Computed values

r2SCAN run on hexagonal Ba4Al5 in No. 194, (0001) slab finished: surface energy = 0.4 J/m2
r2SCAN run on ThCr2Si2-type LaIr2Si2 finished: mean atomic volume = 18 Å3/atom [measured: volume 17.18 Å³/atom (diffraction)]
PBE run on tetragonal LaIr2Al2 in No. 129, (103) slab finished: vacuum work function = 3.9 eV
PBE run on Rh3TlB in Pm-3m finished: mean atomic volume = 15 Å3/atom
HSE06, with the vacuum from r²SCAN+rVV10 run on tetragonal ThNI in No. 129, (001) slab finished: ionization potential from the HSE06 hybrid functional = 6.54 eV, electron affinity χ calculated with HSE06 = 2.77 eV
PBE run on KPt2 in Fd-3m, (110) surface finished: vacuum work function = 3.6 eV
RPBE run on orthorhombic Th2Ir2Pb in No. 65, (010) slab (remark: on the Th side of (010), nearest to Ir) finished: Ea(N2(g) dissociative adsorption, RPBE) = 1.15 eV, dissociation barrier of adsorbed N2 (RPBE) = 1.29 eV, ETS for N2 dissociation in RPBE = 1.15 eV, RPBE dissociative adsorption energy of N2 (adjacent fragments) = -0.44 eV
PBE run on trigonal CsTa3Se6 in No. 162, (0001) slab finished: vacuum work function = 1.5 eV
PBE with spin-orbit coupling, by independent particles and with the shift to HSE06's gap, at 589 nm run on tetragonal Ag2MgF4 in No. 139, gap: HSE06, wavelength: 589, thickness: 500 finished: real part of the refractive index at 589 nm including spin-orbit effects (provided the direct gap exceeds the photon energy) = 1.69, refractive-index anisotropy Δn at 589 nm (when below the direct energy gap, including spin-orbit effects) = 0.030
VASP (PBEsol) with Borisov's relation run on Ag with 0.12% Sn, 80 nm grains and Σ5(100) twist boundaries finished: activation energy QGB for silver self-diffusion at the as-annealed coverage = 0.581 eV, solute concentration within the grains = 0.120 at%, segregation energy E_seg = -0.0580 eV
Our DFT code (PBEsol) run on HfO2: polar orthorhombic HfO2 with 1 C, 1 Ti and 1 H added, and 1 Hf removed, in charge state +1, structure b91ee3 finished: energy referenced to the starting point = 1.00 eV
r2SCAN run on trigonal RbTa(AsO4)2 in No. 147 finished: calculated density = 4.47 g/cc, energy above the lowest-energy combination of other phases = -11 meV per atom, E_coh = 5.10 eV/atom
r2SCAN run on cubic NbICl in No. 216 finished: calculated density = 5.56 g/cc, energy above the lowest-energy combination of other phases = 102 meV per atom, E_coh = 3.96 eV/atom
r2SCAN run on orthorhombic Cs5GdO4 in No. 36 finished: formation energy = -1.8 eV/atom
HSE06 run on tetragonal SrWS4 in No. 121 finished: computed direct gap Eg^dir = 1.57 eV
r2SCAN run on CaBe2Ge2-type BaPt2As2, (111) slab finished: surface energy = 0.6 J/m2
r2SCAN run on rhombohedral Pt3B2 in No. 167 finished: mean atomic volume = 12 Å3/atom
r2SCAN run on triclinic LiTiO(PO4) finished: electron polaron level below the CBM = 1.72 eV, self-trapping energy EST for electrons = 0.76 eV, depth of the self-trapped electron level on Ti = 1.72 eV
VASP (RPBE) run on Pt3Au layer on the (111) face of platinum held at 400 °C and 100 Pa (remark: counted from water less hydrogen) finished: energy of oxygen in the adsorbed state = 1.22 eV
r²SCAN+rVV10 run on orthorhombic Tl2O2(CO3) in No. 63, (001) slab finished: vacuum work function = 6.4 eV
r²SCAN+rVV10 run on Tl2SnCl4F2 in C2/m finished: electron DOS mass = 0.82 m_e, minimum directional electron effective mass = 0.59 m_e, heaviest principal electron mass = 1.36 m_e, CB to CB+1 separation ΔE at the CBM k-point = 3.08 eV, hole density-of-states effective mass = 0.84 m_e, minimum eigenvalue of the hole effective-mass tensor = 0.64 m_e
Our DFT code (PBEsol) run on TiN: the TiN(001) surface with 2 Cl and 1 H added, and 1 Ti removed, structure 6aa51a finished: energy referenced to the starting point = -1.40 eV
r2SCAN run on Zr2N2Se in P-3m1 finished: calculated density = 6.26 g/cc, energy above the lowest-energy combination of other phases = 13 meV per atom, E_coh = 6.58 eV/atom
Our DFT code (PBE) run on Cu/Ru(0001) under −1% strain at 200 °C and 100 Pa finished: minimum site-exchange energy with the second layer = 1.28 eV, energy barrier for O + H = 1.08 eV, log10(cleaning time/s) = -0.95
r2SCAN run on hexagonal LaCuSn in No. 187 finished: formation energy = -0.6 eV/atom
r²SCAN+rVV10 run on rhombohedral NaC6 in No. 166 finished: magnetic moment per atom = 0.0 μB/atom
HSE06+D3 run on monoclinic Nb2WO6(SeO4)2 in No. 5 finished: computed energy gap = 4.3 eV
derived from our DFT code (HSE06), and from the study of doping limits (r²SCAN, against HSE06's band edges) run on orthorhombic Cu3I2Br in No. 44 finished: width of the Fermi-level window between the doping limits = 0.88 eV
HSE (25% exact exchange in Si, 33% in Ge) defect energies with mass action run on Ga-doped SiGe (8% Ge, [Ga] = 10^20.7 cm⁻³) grown at 800 °C finished: log10 of the hole concentration in cm⁻³ = 20.69, supersaturation in energy terms = 0.631 eV
r2SCAN run on trigonal Y2O2Se in No. 164 finished: computed direct gap Eg^dir = 2.90 eV
PBE run on Pd3AuGa4 in R3 finished: mean atomic volume = 16 Å3/atom
r2SCAN run on triclinic Sr4MgRe2O12 in No. 2 finished: formation energy = -2.6 eV/atom